Computed values

With HSE06@PBE, we obtain for Al2TaNbO8 (aluminum tantalum niobium oxide) (#21) (at 3 GPa) a calculated direct gap Eg,dir of 3.839 eV. With HSE06@PBE, we obtain for a sheet of BiSb3S6 (on the lattice of BiSb3Se6) a calculated direct gap Eg,dir of 1.625 eV. Calculations on strontium titanate (SrTiO3) (#38) (at 6 GPa) with HSEsol yield a calculated direct gap Eg,dir of 3.627 eV. Measurements on SrTiO3 (cubic perovskite, Pm-3m) at ambient pressure find a smallest direct gap of 3.75 eV (Γ-Γ). Calculations on InAlO3 (indium aluminum oxide) (#8) with DFT-LDA yield a calculated direct gap Eg,dir of 2.088 eV. Calculations on AlZr2NbO8 (aluminum zirconium niobium oxide) (#82) (-1% uniaxial strain along [001]) with DFT (PBEsol) yield a calculated direct gap Eg,dir of 3.119 eV. Calculations on thorium brannerite (ThTi2O6) (+1% uniaxial strain along [001]) with HSE03 yield a calculated direct gap Eg,dir of 4.691 eV. With r2SCAN meta-GGA, we obtain for CuGaAsCl (I212121) a calculated direct gap Eg,dir of 0.634 eV. Calculations on CeOS (#216) with AM05 yield a calculated direct gap Eg,dir of 1.264 eV. Calculations on Al2InGaSe6 (R3) with HSE06@PBE yield a calculated direct gap Eg,dir of 1.292 eV. With GW (G0W0@PBE), we obtain for cubic PbTiO3 (Pm-3m) a calculated direct gap Eg,dir of 2.840 eV. With r2SCAN meta-GGA, we obtain for zinc blende SiGe (#216) a calculated direct gap Eg,dir of 2.075 eV. With RPBE, we obtain for CsGaS2-mC16 (#15) (+1.2% biaxial strain in the (001) plane) a calculated direct gap Eg,dir of 2.995 eV. With DFT (PBE), we obtain for rock salt indium nitride (#225) (on the lattice of ScN) a calculated direct gap Eg,dir of 1.736 eV. Measurements on unstrained InN (P63mc) find a band gap of 0.7 eV (300 K, direct). Calculations on bismuth telluride (Bi2Te3) (#166) (+1.5% biaxial strain in the (0001) plane, other dimensions held) with optB86b-vdW yield a calculated direct gap Eg,dir of 0.186 eV. As measured, unstrained Bi2Te3 (R-3m) has a smallest direct gap of 0.18 eV. With PBE0@PBE, we obtain for Ge5Si11 (Pm) (+0.5% biaxial strain in the (001) plane) a calculated direct gap Eg,dir of 1.774 eV. With rSCAN, we obtain for Tl2LiInCl6 (thallium lithium indium chloride) (#164) a calculated direct gap Eg,dir of 4.050 eV. With HSE06@PBE, we obtain for SnGe2SeTe2 (#156) (+0.75% biaxial strain in the (0001) plane) a calculated direct gap Eg,dir of 0.508 eV. Calculations on sulfur (S) (#152) with GW (G0W0@PBE) yield a calculated direct gap Eg,dir of 3.350 eV. With HSE06@PBE, we obtain for CsLiPb2Cl6 (cesium lithium lead chloride) (#123) a calculated direct gap Eg,dir of 2.240 eV. Calculations on wurtzite boron phosphide (-1% biaxial strain in the (0001) plane) with DFT (PBE) yield a calculated direct gap Eg,dir of 2.810 eV. Experiment gives BP (F-43m) a smallest direct gap of 4.25 eV (film, photo- and electroreflectance). Calculations on SnGeN2 (Ima2) (-1.5% biaxial strain in the (001) plane) with DFT-LDA yield a calculated direct gap Eg,dir of 1.571 eV. With LAK, we obtain for a 2D sheet of Bi3SbSe6 a calculated direct gap Eg,dir of 1.559 eV. With HSE06@PBE, we obtain for LaYAl2O6 (lanthanum yttrium aluminum oxide) (#155) (+1.6% biaxial strain in the (0001) plane) a calculated direct gap Eg,dir of 6.776 eV. Calculations on W4S5Se3 (#156) with HSE06@PBE yield a calculated direct gap Eg,dir of 1.746 eV.